First-principles data

Q: What does MACE-MPA-0 (machine-learned potential) give for Cr2FeRuN (space group P4/mmm)?
A: The volume is 11 Å3/atom.

Q: What does LDA give for Si (space group Cmcm)?
A: The volume is 20 Å3/atom.
Experiment gives Si (Fd-3m) a volume of 20.02 Å³/atom (298 K, diffraction).